Computed values

Mg3AuZn8 (R3m) by r²SCAN → lattice constant a 5.100 Å, lattice constant c 24.95 Å
TiCa6O8 (#225), substitutional N on the O site (NO) (5-fold site), 6.25% N by HSE06 (remark: doubtful: the cells may be in different spin or electronic states, so their differences needn't come from the stated change) → lattice constant a 9.460 Å, mean distance from the doped site to its nearest neighbour 2.061 Å, change in volume per atom 0.804 %
AgAuF6 (#149), substitutional Cd on the Ag site (CdAg), 1 in 6 by r²SCAN → lattice constant a 5.138 Å, lattice constant c 5.113 Å, mean distance from the doped site to its 6 nearest neighbours 2.227 Å, change in volume per atom -0.469 %
YNi5B2 (Immm), Zr substituting for Y, 1 in 4 by r²SCAN → lattice constant a 3.435 Å, lattice constant b 6.101 Å, lattice constant c 8.293 Å, mean distance from the doped site to its 18 nearest neighbours 2.881 Å, change in volume per atom -1.414 %
4H-niobium diselenide (#187) by r²SCAN+D3(BJ) → lattice constant a 3.460 Å, lattice constant c 25.34 Å; vs measured: a = 3.48, c = 25.45 Å (diffraction)
SnIrNb6 (#200), substitutional Sb on the Sn site (SbSn), 1 in 4 by r²SCAN → lattice constant a 5.218 Å, mean distance from the doped site to its 12 nearest neighbours 2.923 Å, change in volume per atom -0.072 %
CoSi4 (#152), substitutional Fe on the Co site (FeCo), 1 in 6 by r²SCAN → lattice constant a 5.711 Å, lattice constant c 7.264 Å, mean distance from the doped site to its 8 nearest neighbours 2.310 Å, change in volume per atom 0.154 %
InHf4MgC2 (#187) by r²SCAN → lattice constant a 3.294 Å, lattice constant c 15.25 Å